Computed values

[DFT (LDA)] Cu3Mn [Cmmm, no. 65] (remark: not the ground state; doubtful: it includes the strain energy of another functional's geometry): enthalpy of formation = 0.3 eV atom⁻¹
[Vashishta (force field)] InP: mean atomic volume = 25 A^3/atom [lab value: volume = 25.03 Å³/atom (diffraction)]
[HSE06@PBE] M'-TaYO4 [P2/c, no. 13], -0.8% biaxial strain parallel to (001): theoretical smallest valence-to-conduction band gap at the same k-point = 6.331 eV [lab value: unstrained TaYO4 (C2/c): band gap = 5.0 eV (transmittance)]
[SCAN] HfTiCN [Cm, no. 8]: DOS within ~0.2 eV of EF = 0.299 states/eV per atom
[r2SCAN+rVV10] MoCo6Si6 [P6/mmm, no. 191]: DOS within ~0.4 eV of EF = 0.520 states/eV per atom
[GW (G₀W₀@PBEsol)] Al2LiNaO4 [C2/m, no. 12]: theoretical smallest valence-to-conduction band gap at the same k-point = 8.422 eV
[DFT (LDA)] defect chalcopyrite Ga2ZnSe4: enthalpy of formation = -0.6 eV atom⁻¹
[PBE+U] CdFeTi2O6 [Pmc21]: largest local spin magnetic moment μ_spin = 3.750 μB
[DFT (PBEsol)] Sn3HfSe8 [I-42m, no. 121], -0.75% biaxial strain parallel to (001): lattice strain perpendicular to the (001) planes = 0.840 %
[DFT (PBEsol)] Mn5FeSn2 [Amm2], +2% uniaxial strain along [010], other dimensions held: theoretical bandgap energy = 0.0 eV
[PET-OMat-S (machine-learned potential)] PbHg4S5 [Imm2], -1% biaxial strain in the (100) plane: mean atomic volume = 28 A^3/atom
[DFT (LDA)] Pd3PbTe4 [Pmmm, no. 47]: mean atomic volume = 29 A^3/atom
[PET-OMat-S (machine-learned potential)] TiNbSi4 [C2/m, no. 12], +1.5% biaxial (001) strain at constant perpendicular cell length: energy relative to the unstrained structure = 6.247 meV per atom, average in-plane stress (tensile positive) = 4.357 GPa
[DFT (PBEsol)] LuScO3 [R-3c, no. 167]: mean atomic volume = 13 A^3/atom
[DFT (PBEsol)] CrCuKN2 [P-4m2, no. 115], in the KCuWN2 lattice (remark: doubtful): DOS within ~0.2 eV of EF = 0.370 states/eV per atom
[DFT (PBE)] In2TaScAs2 [F222, no. 22], +2.25% biaxial (001) strain at constant perpendicular cell length: DOS within ~0.2 eV of EF = 0.505 states/eV per atom